DFT (PBEsol) gives ordered Sn0.125Si0.875 (space group P3m1) (+1% biaxial strain in the (0001) plane) a strain along the (0001) plane normal of -0.365 %.

PBE+U gives Na2Fe2B2O7 (space group P-31c) a maximum site-projected spin moment of 4.200 μB.

DFT (PBEsol) predicts that TiNbC (space group R3m) has a D(E) averaged from about 0.2 eV below to about 0.2 eV above EF of 0.731 states/eV per atom, a Fermi velocity averaged over the Fermi surface of 3.326 10⁵ m/s, an unscreened plasma energy averaged over polarisation directions of 4.455 eV, a Drude plasma frequency for light polarized in the basal plane of 4.272 eV, a c-axis Drude plasma frequency of 4.801 eV and a ρ0λ averaged over transport directions of 9.977 10⁻¹⁶ Ω m².

PBE+D3(BJ) gives ordered In0.5Ga0.5S (space group P-6m2) (on the lattice of InGaSe2) (remark: without LO-TO splitting) an ω_max(Γ) of 299 1/cm.

PET-OMat-S (machine-learned potential) gives Y3ReB7 (space group Cmcm) (-1.6% biaxial strain in the (001) plane) a strain energy per atom of 7.174 meV/atom and a mean in-plane stress (negative in compression) of -6.162 GPa.

MACE-MPA-0 (machine-learned potential) gives ScIrSi3 (space group I4mm) (remark: without LO-TO splitting) an ω_max(Γ) of 406 1/cm.

DFT (PBEsol) gives beta-SiC (-3% biaxial strain in the (111) plane) a reciprocal of the direction-averaged inverse hole effective mass of 0.517 m₀. In the lab, unstrained SiC (3C, F-43m) shows a hole mass of 0.45 m_e.

PBE+SOC predicts that β-Hf (remark: doubtful: it includes the strain energy of another functional's geometry) has an energy with respect to the hexagonal close-packed structure of 181.7 meV/atom.

r²SCANh predicts that α-GaPO4 (space group P3_121) (+4.5% shear strain between [1-100] and [0001]) has a theoretical minimum vertical band gap of 6.124 eV. As measured, unstrained GaPO4 (P3121) has a band gap of 7.1 eV.

HSE06@PBE gives MgGeO3 (space group C2/m) (+1.5% uniaxial strain along [100], other dimensions held) a theoretical minimum vertical band gap of 4.475 eV. Measurements on unstrained MgGeO3 (Pbca) find an optical gap of 5.68 eV (polycrystal, 295 K, diffuse reflectance).

GFN1-xTB (tight binding) predicts that AgCuCl2 (space group R-3m) has a mean atomic volume of 18.9 A^3/atom.

DFT (PBE) predicts that K2WAgBr6 (space group Fm-3m) (at 4 GPa) has a D(E) averaged from about 0.2 eV below to about 0.2 eV above EF of 1.053 states/eV per atom.